Computed values

fluorite-type strontium chloride, +2% biaxial strain in the (001) plane
functional: LAK
calculated minimum direct band gap: 5.780 eV
measured: unstrained SrCl2 (Fm-3m): band gap = 7.5 eV (Cl K and L2)